{"compound": "monoclinic magnesium zinc oxide (Mg2ZnO3)", "space_group": "C2/m, No. 12", "system": "(010) facet, 13.6 Å slab", "method": "PBE", "electron affinity (EA) [eV]": 3.56}
{"compound": "tetragonal tantalum arsenide (100) surface", "space_group": "I4_1md, No. 109", "system": "3.5 Å slab", "method": "PBE", "electron affinity (EA) [eV]": 4.78}
{"compound": "trigonal Mo3WS6Se2", "space_group": "P3m1, No. 156", "system": "neutral S vacancy defect (VS) (site 3 of 6), 36 atoms/cell", "method": "PBE+D3(BJ)", "average displacement of first-nearest-neighbor atoms away from the defect site [Å]": -0.033, "maximum atomic displacement in the host lattice [Å]": 0.034}
{"compound": "orthorhombic tungsten molybdenum telluride (WMoTe4)", "space_group": "Pmma, No. 51", "system": "2D slab, 1L", "method": "rev-vdW-DF2", "average electron effective mass [m0]": 0.45}
{"compound": "triclinic hafnium titanium silicide (HfTiSi4)", "space_group": "P-1, No. 2", "system": "Nb atom occupying a Hf lattice site (NbHf), substituted fraction x = 1/6", "method": "PBE", "unit-cell parameter a [Å]": 3.612, "unit cell dimension b [Å]": 7.238, "cell parameter along the c axis [Å]": 7.245, "average distance from the impurity site to the 10 nearest atoms [Å]": 2.729, "relative change in volume per atom [%]": -0.859}
{"compound": "zinc-blende indium arsenide", "system": "neutral native As interstitial (As_i), 32-atom cell, As-rich growth conditions", "method": "PET-OMat-S (machine-learned potential)", "E_form [eV]": 2.31}
{"compound": "GeSn5N8", "space_group": "Pm", "method": "PET-OMat-S (machine-learned potential)", "highest Γ-point phonon frequency of the simulation cell [cm-1]": 777.0}
{"compound": "hexagonal cesium magnesium chloride", "space_group": "P6_3/mmc, No. 194", "system": "neutral native Cs interstitial (Cs_i), 30 atoms/cell", "method": "PBE", "calculated max. energy gap near E_F [eV]": 4.029, "calculated energy gap between occupied and unoccupied states [eV]": 0.384, "experiment": "undoped CsMgCl3 (P63/mmc): band gap 8.5 eV"}
{"compound": "B20 manganese monosilicide (001) surface", "system": "6.7 Å slab", "method": "PBEsol", "work function Φ [eV]": 4.37}
{"compound": "orthorhombic copper indium diselenide", "space_group": "Pmn2_1, No. 31", "method": "PET-MAD-S 1.6 (machine-learned potential)", "remark": "without LO-TO splitting", "highest phonon wavenumber at q = 0 (without LO–TO splitting) [cm-1]": 233, "experiment": "CuInSe2 (I-42d): highest zone-centre phonon 212 cm⁻¹ (unpolarised far-infrared reflectivity)"}
{"compound": "orthorhombic cobalt palladium arsenide (CoPdAs)", "space_group": "Pnma, No. 62", "system": "(100) facet, 13.0 Å slab", "method": "PBEsol", "remark": "doubtful: it includes the strain energy of another functional's geometry", "surface energy per unit area [J/m2]": 1.68}
{"compound": "cubic SrF2", "space_group": "Fm-3m", "system": "(111) surface, 6.6 Å film", "method": "HSE06@PBE", "electron affinity (EA) [eV]": 1.14}
{"compound": "cubic Si4Sn3Ge", "space_group": "P-43m, No. 215", "method": "r2SCAN", "formation energy per atom [eV/atom]": 0.14}
{"compound": "monoclinic SnSSe", "space_group": "P2/m, No. 10", "system": "2D slab, number of layers: 2", "method": "PBE+D3(BJ)", "calculated smallest direct gap [eV]": 0.969}
{"compound": "tetragonal indium bismuthide", "space_group": "P4/nmm, No. 129", "method": "LDA", "remark": "doubtful", "⟨v_F⟩ [10⁵ m/s]": 6.471}
{"compound": "trigonal Zn6SSe3Te2", "space_group": "P3m1, No. 156", "system": "neutral Te vacancy defect (VTe) (site 2 of 2), 36 atoms/cell", "method": "PBE", "average displacement of first-nearest-neighbor atoms away from the defect site [Å]": -0.203, "maximum atomic displacement in the host lattice [Å]": 0.803}